Task: estimate the CAM-B3LYP result for In2Al3PAs4 (space group I-4m2).
Answer: calculated band gap 4.31 eV

Task: estimate the PBE0 result for MgCd2HgTe4 (space group Pm) (at 2 GPa).
Answer: calculated band gap 2.07 eV

As measured, CdSiP2 (I-42d) has a band gap of 2.2 eV (chalcopyrite, 0 K).
Q: What does TASK give for cadmium silicon phosphide (space group I-42d)?
A: The calculated band gap is 2.10 eV.

Task: estimate the r2SCAN+D3(BJ)+SOC result for TiPtS2Se2 (space group P-3m1) (at 6 GPa).
Answer: calculated band gap 0.00 eV

Experiment gives unstrained SiO2 (phase not stated) a band gap of 9.0 eV (300 K).
Q: What does evGW0@r2SCAN give for β-cristobalite SiO2 (space group I-42d) (+4.5% shear strain between [110] and [001])?
A: The calculated band gap is 9.37 eV.

Task: estimate the rMS-RPBEl result for MgCdSeS (space group P1).
Answer: calculated band gap 1.85 eV

Measurements on unstrained Mn3Ge (phase not stated) find a band gap of 0 eV (a metal, no gap).
Q: What does HSE06 give for hexagonal Mn3Ge (space group P63/mmc) (-2.25% uniaxial strain along [0001])?
A: The calculated band gap is 0.00 eV.

Measurements on Cu2CdSnS4 (I-42m) find a band gap of 1.37 eV.
Q: What does r²SCAN give for stannite copper cadmium tin sulfide (space group I-42m)?
A: The calculated band gap is 0.29 eV.

Task: estimate the vdW-DF result for TaAgCu4 (space group F-43m).
Answer: calculated band gap 0.00 eV

When LaNi2P2 (I4/mmm) is measured, the band gap is 0 eV (metallic, no gap).
Task: estimate the HSE06 result for LaNi2P2 (space group I4/mmm).
Answer: calculated band gap 0.00 eV

Task: estimate the HSE06 result for Ba2AuP (space group R-3m).
Answer: calculated band gap 1.29 eV

Task: estimate the GW (G0W0@HSE06) result for LiLa2CuO2S2 (space group P-4m2) (+0.8% biaxial strain in the (100) plane).
Answer: calculated band gap 3.49 eV

Q: What does HSE06 give for RbAgMgCl4 (space group I4mm)?
A: The calculated band gap is 4.03 eV.

In the lab, Mg0.5Zn0.5O (alloy) shows a band gap of 4.5 eV (film).
Q: What does DSH give for MgZnO2 (space group I41/amd) (-0.75% biaxial strain in the (001) plane)?
A: The calculated band gap is 4.88 eV.

Task: estimate the HSE06 result for La2Ru2SiGe (space group Imma).
Answer: calculated band gap 0.00 eV

Q: What does GAM give for Hg4Zn2S3Se3 (space group P3m1)?
A: The calculated band gap is 0.00 eV.

Task: estimate the HSE06 result for K3Na6As2P (space group Immm).
Answer: calculated band gap 1.40 eV

Q: What does HISS give for Si2CN4 (space group Aea2)?
A: The calculated band gap is 6.51 eV.

Task: estimate the HISS result for W3Ta8Mo (space group Immm).
Answer: calculated band gap 0.00 eV

In experiments on unstrained CuBS2 (I-42d), the band gap is 3.61 eV (powder, UV-Vis diffuse reflectance).
Task: estimate the HISS result for chalcopyrite CuBS2 (+2.25% biaxial strain in the (100) plane, other dimensions held).
Answer: calculated band gap 3.39 eV

Task: estimate the PBEsol result for BaRh2Zn (space group R-3m).
Answer: calculated band gap 0.00 eV

Task: estimate the HSE06 result for KF3 (space group R-3m).
Answer: calculated band gap 4.59 eV

Q: What does HSE03+SOC give for Sc2Si (space group Cmcm) (on the lattice of Y2Si)?
A: The calculated band gap is 0.00 eV.

Task: estimate the DD-RSH-CAM+SOC result for BeHgZn2S4 (space group R3m).
Answer: calculated band gap 2.42 eV